Calculated properties

We ran r²SCAN on Zn₃Pt₄Ca₂Ge (P4̄m2) and found that its volume per atom is 18.5 Å³ per atom.

When Na3YU2Te6 (C2/m) is calculated with r²SCAN+rVV10, the volume per atom is 32.4 Å³ per atom.

When Ca4SbS2 (Cmcm) is calculated with r²SCAN+rVV10, the volume per atom is 27.1 Å³ per atom.

When ZrY₂Cs₃Te₆ (C2/m) is calculated with r²SCAN+rVV10, the volume per atom is 37.7 Å³ per atom.

We ran r²SCAN on Sr₄O₄Se₃ (Pm) and found that its volume per atom is 22.1 Å³ per atom.

When PtLa₄Br₅ (P1̄) is calculated with r²SCAN+rVV10, the volume per atom is 31.6 Å³ per atom.

We ran r²SCAN+U on farringtonite-type MgCo₂P₂O₈ and found that its volume per atom is 12.3 Å³ per atom.

We ran r²SCAN+rVV10 on In2Te3 (P21/c) and found that its volume per atom is 36.5 Å³ per atom. Measurements on In2Te3 (F-43m) find a volume of 35.18 Å³/atom (diffraction).

We ran r²SCAN+U on MnK₄O₄ (P1̄) and found that its volume per atom is 18.2 Å³ per atom.

When PtAuIn2 (P-3m1) is calculated with r²SCAN, the volume per atom is 21.4 Å³ per atom.

When IrZnMg₂O₆ (R3) is calculated with r²SCAN, the volume per atom is 10.5 Å³ per atom.

When Sn₂CaTe₃ (Immm) is calculated with r²SCAN+rVV10, the volume per atom is 32.1 Å³ per atom.

We ran r²SCAN on WNb₃Ta₄ (Pmna) and found that its volume per atom is 17.7 Å³ per atom.

We ran r²SCAN on AgRu₃Y₄ (P4/mmm) and found that its volume per atom is 20.4 Å³ per atom.

We ran r²SCAN+U on Ta₂CrZn₂O₈ (P1̄) and found that its volume per atom is 11.5 Å³ per atom.

When PtMgBi₂O₆ (P2₁/c) is calculated with r²SCAN, the volume per atom is 12.6 Å³ per atom.